Formula	Space group	Case	Functional	Remark	Result	lab value
NbW3S7Se	Pm	+1.5% uniaxial strain along [010]	PBE+D3(BJ)	-	longest S–X distance (X = first-shell neighbor) 2.453 Å; average transverse strain -0.248 %	-
NiAs-type nickel bismuthide	-	-2% uniaxial strain along [0001]	LDA	without LO-TO splitting	maximum zone-center phonon frequency (no LO-TO splitting) 247 cm^-1	-
monoclinic Rb3Ge3Br2ClI6	Cm, No. 8	+0.75% biaxial strain in the (001) plane	HSE06@PBE	-	computed E_g 0.94 eV	-
cubic hafnium oxysulfide	P2_13, No. 198	-	PBEsol	-	a 5.629 Å; ρ_calc 8.435 g cm⁻³; average nearest-neighbor distance ⟨d_NN⟩ 2.224 Å	a = 5.682 Å (single crystal, X-ray diffraction)
monoclinic ordered Mg0.2Zn0.8O	C2/m, No. 12	-	PBEsol	-	Θ_D (elastic) 545.1 K	-
YIn2AlN4	I4/mmm	at 4 GPa	PBE	-	a 4.688 Å; c lattice constant 8.905 Å; ρ_calc 6.814 g cm⁻³; average nearest-neighbor distance ⟨d_NN⟩ 2.151 Å; smallest first-neighbour distance of yttrium 2.344 Å; longest Y–X distance (X = first-shell neighbor) 2.465 Å	-
monoclinic AlB5N4P2	Cm, No. 8	-	GFN1-xTB (tight binding)	doubtful: it relaxed to a cell whose proportions differ from the given one's by over 8%	V/N 13.0 Å^3/atom	-
rock-salt AgCl	Fm-3m	-	LDA	without LO-TO splitting	maximum zone-center phonon frequency (no LO-TO splitting) 132 cm^-1	highest zone-centre phonon 105 cm⁻¹ (290 K, far-infrared reflection)
AuInSeTe	R3m	-	PBEsol	-	V/N 29.6 Å^3/atom	-
Al3B5N6P2	P3m1	-	r2SCAN+rVV10	doubtful	heat of formation -0.30 eV atom⁻¹	-
monoclinic AlBP2	C2/m, No. 12	-	rev-vdW-DF2	-	ρ_calc 2.627 g cm⁻³; average nearest-neighbor distance ⟨d_NN⟩ 2.019 Å; a 11.90 Å; unit-cell parameter b 3.450 Å; c lattice constant 6.220 Å; angle β between the conventional lattice vectors a and c 99.13 deg	-
NbSSe	P-3m1	-	PBE+D3(BJ)	-	N(E) within ~0.2 eV of E_F 0.886 states/eV per atom	-
TaMnGe4	C2/m	-	PBEsol	-	net magnetization 0.18 μB/atom	-
IrNiSi	F-43m	-	WC	-	N(E) within ~0.2 eV of E_F 0.811 states/eV per atom; average Fermi velocity 3.630 10⁵ m/s	-
tetragonal Rb6BiAs	P4/mmm, No. 123	-	PBE	-	V/N 44.0 Å^3/atom	-
tetragonal LaRhSn3	I4mm, No. 107	-	rSCAN	-	N(E) within ~0.2 eV of E_F 0.343 states/eV per atom	-
CdZnW2O8	P2	-	mBJ	-	computed minimum direct energy gap 3.958 eV	-
orthorhombic ordered Ti0.5Hf0.5	Pmm2, No. 25	-	r2SCAN	doubtful: it includes the strain energy of another functional's geometry	heat of formation 0.01 eV atom⁻¹	-
orthorhombic GdGa	Cmcm, No. 63	-0.5% biaxial strain in the (001) plane	PBEsol	-	net magnetization 3.75 μB/atom	-
cubic Fe4As	Pm-3m, No. 221	-	LDA	-	ρ_calc 6.641 g cm⁻³; average nearest-neighbor distance ⟨d_NN⟩ 2.279 Å; a 4.209 Å; average nearest-neighbor distance at the 6-coordinate As site 2.105 Å	-
trigonal Ge2Ga2Te5	P-3m1, No. 164	+0.8% biaxial strain in the (0001) plane	rev-vdW-DF2	doubtful	N(E) within ~0.2 eV of E_F 0.392 states/eV per atom; energy difference ΔE with respect to the unstrained lattice 0.893 meV/atom	-
trigonal RuCoNi	P3m1, No. 156	+2% biaxial strain in the (0001) plane	PBE	-	net magnetization 0.60 μB/atom	-
Y5Si3C	P63/mcm	+2.4% uniaxial strain along [1-100]	MACE-MPA-0 (machine-learned potential)	-	energy difference ΔE with respect to the unstrained lattice 4.046 meV/atom; uniaxial stress (+ tensile, − compressive) 2.436 GPa	-
orthorhombic TaV3O8	Cmmm, No. 65	+1.6% biaxial strain in the (100) plane, other dimensions held	PET-OMat-S (machine-learned potential)	-	energy difference ΔE with respect to the unstrained lattice 9.709 meV/atom; average in-plane stress (σ_xx + σ_yy)/2 (tensile > 0) 8.636 GPa	-
SnGeSiN4	Pm	-	PBE	-	conduction-band effective mass 0.27 m_0	-
trigonal PbGe5C2	P3m1, No. 156	-	PBEsol	-	computed E_g 0.00 eV	-
tetragonal ordered PbSe0.5Te0.5	P4/mmm, No. 123	P2/m order with 67% unlike pairs	LDA	-	computed E_g 0.00 eV	PbSe0.5Te0.5 (alloy, Fm-3m): band gap 0.3 eV (300 K, optical gap)
tetragonal BST50	P4/mmm, No. 123	-	WC	-	computed E_g 1.74 eV	Ba0.5Sr0.5TiO3 (alloy, Pm-3m): optical gap 3.96 eV (film)
monoclinic Ti3Pd4NiSi8	Pm, No. 6	-	RPBE	doubtful: it includes the strain energy of another functional's geometry	heat of formation -0.42 eV atom⁻¹	-
rhombohedral Mn5SbO8	R-3m, No. 166	-	r2SCAN	-	net magnetization 0.29 μB/atom	-
TaSiCSn	Pmm2	-	PBE	-	lowest zone-center optical phonon frequency (negative if imaginary) 74.79 cm^-1	-
CrWN2	P-6m2	-1.5% biaxial strain in the (0001) plane	revPBE	-	N(E) within ~0.2 eV of E_F 0.731 states/eV per atom; average Fermi velocity 3.327 10⁵ m/s; spin polarization P close to the Fermi level 28.48 %; maximum local spin moment 0.744 μB	-